When YSc2Pd3 [P4/mmm] (-1.6% biaxial strain in the (001) plane) is calculated with r2SCAN meta-GGA, the volume is 19 Å3/atom.
We ran DFT-LDA on B19 CdMg and found that its volume is 20 Å3/atom. In the lab, it shows a volume of 21.31 Å³/atom (diffraction).
We ran HSE06 hybrid DFT on Hf2ZrSiO8 [P-42m] and found that its volume is 10 Å3/atom.
When C6H4IN3 [Fdd2] is calculated with HSE06+D3(BJ), the volume is 13 Å3/atom.
When C6H8N2O4S [P21/m] is calculated with SevenNet-0+D3(BJ) (machine-learned potential), the volume is 10 Å3/atom.
We ran DFT-LDA on C3H5N5 [P21/c] (at 4 GPa) and found that its volume is 7 Å3/atom. Measurements on C3H5N5 (P21/c) at ambient pressure find a volume of 9.31 Å³/atom (295 K, diffraction).
We ran DFT (PBEsol) on KAgTlAlS4 [I-4] and found that its volume is 26 Å3/atom.
We ran MS1 on Mg2MoInO6 [R3] (+1% biaxial strain in the (0001) plane) and found that its volume is 11 Å3/atom.
We ran BEEF-vdW on SnIn2Au6 [C2/m] and found that its volume is 21 Å3/atom.
When NiCaSi2 [Cmcm] is calculated with HISS, the volume is 16 Å3/atom.
We ran r2SCAN meta-GGA on Al4Pt2Mo2Ti [C222] (at 4 GPa) and found that its volume is 15 Å3/atom.
We ran r2SCAN meta-GGA on ScTlS2O8 [P-3m1] and found that its volume is 16 Å3/atom.
We ran HSE06 hybrid DFT on Cu2SrO2 [I41/amd] (+1% biaxial strain in the (100) plane) and found that its volume is 15 Å3/atom.
We ran r2SCAN meta-GGA on CuAlSTe [Ama2] and found that its volume is 23 Å3/atom.
We ran r²SCAN+D3(BJ) on barium copper sulfur fluoride [P4/nmm] and found that its volume is 19 Å3/atom.
When Al3AgMn2 [P4/mmm] (-1.5% uniaxial strain along [001]) is calculated with PET-OMat-S (machine-learned potential), the volume is 14 Å3/atom.
We ran SevenNet-0 (machine-learned potential) on Mn2TmGe2 [I4/mmm] (-1.5% biaxial strain in the (110) plane) and found that its volume is 16 Å3/atom.
We ran PET-OMat-S (machine-learned potential) on Pd2UGe2 [I4/mmm] (remark: not the ground state) and found that its volume is 18 Å3/atom.
We ran DFT (PBEsol) on Zn2Cd4MgTe7 [Imm2] (+2% uniaxial strain along [100]) and found that its volume is 32 Å3/atom.
We ran r2SCAN meta-GGA on ZrWN2 [P-6] and found that its volume is 12 Å3/atom.
When UPSe [P4/nmm] is calculated with PET-OMat-S (machine-learned potential), the volume is 21 Å3/atom. Experiment gives it a volume of 21.30 Å³/atom (diffraction).
When SnZr5Si2 [I4/mcm] is calculated with PET-OMat-S (machine-learned potential), the volume is 20 Å3/atom.
When Mg6PdCa [P4/mmm] is calculated with r2SCAN meta-GGA, the volume is 25 Å3/atom.
We ran r2SCAN meta-GGA on Zr2TaNbGe2 [Immm] and found that its volume is 19 Å3/atom.